Simulation summary

At the GGA-PBEsol level, InAl2As3 (Cm) shows a mean atomic volume of 24.5 Å3/atom.
According to r2SCAN+D3(BJ), PdGeSe$_{4}$ (P2/m, No. 10) has a mean atomic volume of 22.3 Å3/atom.
At the SOGGA11 level, Ba6SeS4 (C2/m) shows a mean atomic volume of 37.2 Å3/atom.
According to r²SCAN, YGaN$_{2}$ (P3m1, No. 156) has a mean atomic volume of 14.8 Å3/atom.
At the GGA-PBEsol level, AuCu3 (Pmmm) shows a mean atomic volume of 12.8 Å3/atom. In the lab, AuCu3 (Pm-3m) shows a volume of 13.08 Å³/atom (diffraction).
At the r2SCAN+rVV10 level, ordered MgBr$_{0.5}$I$_{1.5}$ (Pm, No. 6) shows a mean atomic volume of 32.6 Å3/atom.
According to GGA-PBEsol, Au$_{3}$GeSb (P-1, No. 2) has a mean atomic volume of 21.0 Å3/atom.
At the PET-OMAD-S (machine-learned potential) level, ZrNiGe (Pnma, No. 62) shows a mean atomic volume of 15.2 Å3/atom.
At the GGA-PBEsol level, ordered AlP$_{0.5}$Sb$_{0.5}$ (Fdd2, No. 43) shows a mean atomic volume of 24.4 Å3/atom.
According to r²SCAN, chalcopyrite ZnGeAs$_{2}$ has a mean atomic volume of 22.5 Å3/atom. As measured, it has a volume of 22.40 Å³/atom (diffraction).
According to r2SCAN+rVV10, MgLaPd$_{2}$Al (P4/nmm, No. 129) has a mean atomic volume of 20.5 Å3/atom.
According to r²SCAN, Pb6Te3SeBr4 (P1) has a mean atomic volume of 37.5 Å3/atom.
According to GGA-PBEsol, Zr4Te3Se (Pm) has a mean atomic volume of 22.8 Å3/atom.
According to Stillinger-Weber (force field), Hg$_{2}$ZnSTe$_{2}$ (P3m1, No. 156) has a mean atomic volume of 28.8 Å3/atom.
According to TM, Mg2HgHf3Ti3Ag3 (Cmm2) has a mean atomic volume of 18.8 Å3/atom.
According to GGA-PBEsol, RuCu$_{8}$ (C2/m, No. 12) has a mean atomic volume of 11.6 Å3/atom.
At the N12 level, Fr$_{3}$Cu$_{3}$Sb$_{2}$ (R-3m, No. 166) shows a mean atomic volume of 35.7 Å3/atom.
According to r²SCAN, Ti$_{3}$Rh$_{3}$Pt$_{3}$Cu$_{2}$Pd (P-1, No. 2) has a mean atomic volume of 14.1 Å3/atom.
At the HSE06 level, Zr$_{2}$Rh$_{2}$SbAs (P-4m2, No. 115) shows a mean atomic volume of 19.5 Å3/atom.
At the GAM level, PbSn$_{2}$SSe$_{2}$ (Fmmm, No. 69) shows a mean atomic volume of 29.9 Å3/atom.
At the GGA-PBEsol level, Mg$_{4}$Au$_{3}$As (R-3m, No. 166) shows a mean atomic volume of 17.8 Å3/atom.
At the r²SCAN level, SrCaAg (C2/m, No. 12) shows a mean atomic volume of 35.5 Å3/atom.
According to GGA-PBEsol, Pd$_{2}$Ga$_{2}$Al (P-3m1, No. 164) has a mean atomic volume of 15.9 Å3/atom.
According to PET-OMAD-S (machine-learned potential), Tl2ZrF6 (P-3m1) has a mean atomic volume of 17.2 Å3/atom.